Calculated properties

- ordered Sn0.25Ge0.75Se0.25Te0.75 [Cm, monoclinic], +2% biaxial strain parallel to (001), zero out-of-plane strain: LDA directionally averaged hole effective mass (harmonic mean) 0.323 mₑ
- hexagonal gadolinium(III) oxide, uniaxial ε_[0001] = +2.4%, ε⊥ = 0: LDA net magnetic moment μ 2.8 μB/atom
- Mg6AuSb [Amm2, orthorhombic]: r2SCAN+SOC (remark: doubtful) D(E) averaged from about 0.2 eV below to about 0.2 eV above EF 0.287 states/eV per atom
- cubic distrontium silicide [Fm-3m, cubic]: PBE volume per atom 37 Å3/atom; vs expt.: Sr2Si (Pnma): volume 33.35 Å³/atom (diffraction)
- BaPbFeBiO6 [F-43m, cubic], ferromagnetic: LDA theoretical band gap 0.0 eV
- ordered AlSe0.5S0.5 [P-6m2, hexagonal], at 1 gigapascals: PBE+D3(BJ) volumetric strain -3.009 %
- HfZr2N3 [P-6m2]: PET-OMAD-S (machine-learned potential) bulk modulus B 232 GPa
- TiMoCoAl [Pmmm, orthorhombic], under biaxial strain of -1.5% in the (010) plane: PBE unit-cell parameter a 3.157 angstrom, unit cell dimension b 4.151 angstrom, c-axis length 4.219 angstrom, crystal density 6.900 g/cc, average nearest-neighbor distance 2.607 angstrom, shortest Co–X distance (X in the first shell) 2.607 angstrom
- VNbCN [R3m, rhombohedral]: PBE ΔHf -0.8 eV per atom
- ZnGa2S4 [I-42m]: PBE crystal density 3.653 g/cc, average nearest-neighbor distance 2.336 angstrom; vs expt.: ZnGa2S4 (defect chalcopyrite (uncertain)): density 3.8 g/cm³
- In2NiSn [P3m1, trigonal]: WC D(E) averaged from about 0.2 eV below to about 0.2 eV above EF 0.534 states/eV per atom
- NbZr2O6 [P-3m1, trigonal]: MACE-MPA-0 (machine-learned potential) bulk modulus B 249 GPa
- LaLuTaNbO8 [P2, monoclinic], under biaxial strain of +1% in the (010) plane: PBEsol directionally averaged hole effective mass (harmonic mean) 1.884 mₑ, energy difference ΔE with respect to the unstrained lattice 2.253 meV/atom, ⟨σ∥⟩ (tension positive) 3.042 GPa
- LiAlO2 [P3m1]: PBEsol volume per atom 10 Å3/atom; vs expt.: LiAlO2 (P41212): volume 10.52 Å³/atom (diffraction)
- WReO6 [Fm-3m, cubic]: PBE (remark: doubtful: it includes the strain energy of another functional's geometry) total energy with respect to the P4/mmm structure -3.57 meV/atom
- HgBiO2 [C2/m]: PBE+D3 theoretical direct gap Eg,dir 1.154 eV
- Ga2Al3As4Bi [R3m]: GFN1-xTB (tight binding) volume per atom 25 Å3/atom
- Li2HfMoO6 [R-3]: LDA crystal density 6.181 g/cc, average nearest-neighbor distance 1.926 angstrom, unit-cell parameter a 5.052 angstrom, c-axis length 14.01 angstrom, average nearest-neighbor distance at the 6-coordinate Hf site 2.050 angstrom
- Pt3Zn3AlSn [Amm2]: PW91 (remark: doubtful: it includes the strain energy of another functional's geometry) ΔHf -0.4 eV per atom
- ordered Ga0.5Al0.5N [R3m, rhombohedral], +3% biaxial strain parallel to (0001), zero out-of-plane strain: PBE (remark: without LO-TO splitting) highest-frequency Γ mode without LO–TO splitting 659 1/cm
- Si3C2Ge [Imm2], -2% biaxial strain in the (001) plane: PBE D(E) averaged from about 0.2 eV below to about 0.2 eV above EF 0.133 states/eV per atom, ⟨σ∥⟩ (tension positive) -4.342 GPa
- L12 Cu3Ag [Pm-3m, cubic], under biaxial strain of +2% in the (001) plane: TPSS average Fermi velocity 8.655 10⁵ m/s, energy difference ΔE with respect to the unstrained lattice 2.593 meV/atom, ⟨σ∥⟩ (tension positive) 2.188 GPa
- PbZnSTe [P4/mmm, tetragonal]: LDA+SOC D(E) averaged from about 0.2 eV below to about 0.2 eV above EF 0.376 states/eV per atom, average Fermi velocity 5.152 10⁵ m/s
- Ba2BiSbO6 [R-3, rhombohedral]: vdW-DF-C09 ΔHf -2.3 eV per atom
- MgSnO3 [R32], at 5 GPa: PBEsol theoretical band gap 2.5 eV; vs expt.: MgSnO3 (phase not stated): optical gap 3.38 eV (film, direct allowed, spray-deposited from 1:1 Mg:Sn solution, annealed at 500 C, Tauc plot)
- WTiO4 [Cmmm, orthorhombic]: PBE D(E) averaged from about 0.2 eV below to about 0.2 eV above EF 0.629 states/eV per atom
- B2 ZrCu: PBEsol C44 48.55 GPa, isotropic Poisson ratio (VRH) 0.396, isotropic aggregate VP 4.689 km s⁻¹, aggregate shear-wave velocity VS 1.947 km s⁻¹, ΘD (elastic) 256.1 K; vs expt.: ZrCu (amorphous): Poisson's ratio 0.36 (293 K), transverse speed of sound 1.98 km/s (ultrasonic velocity), Debye temperature 231 K
- ordered Ge0.75Si0.25 [P3m1, trigonal]: SevenNet-l3i5 (machine-learned potential) volume per atom 23 Å3/atom
- YScAlN3 [Cm, monoclinic]: PET-OMAD-S (machine-learned potential) VRH shear modulus G 115.0 GPa, polycrystalline Young's modulus (Hill) 288.1 GPa, isotropic Poisson ratio (VRH) 0.253, isotropic aggregate VP 8.345 km s⁻¹, aggregate shear-wave velocity VS 4.800 km s⁻¹, ΘD (elastic) 708.3 K
- CuSnZn2O4 [C2/m]: SevenNet-l3i5 (machine-learned potential) volume per atom 13 Å3/atom
- TaWSe8 [P422, tetragonal]: PET-OMat-S (machine-learned potential) ΔHf -0.3 eV per atom
- NiCuZn2 [Pmmm, orthorhombic], under biaxial strain of -1.2% in the (010) plane: PBEsol D(E) averaged from about 0.2 eV below to about 0.2 eV above EF 0.420 states/eV per atom, average Fermi velocity 6.418 10⁵ m/s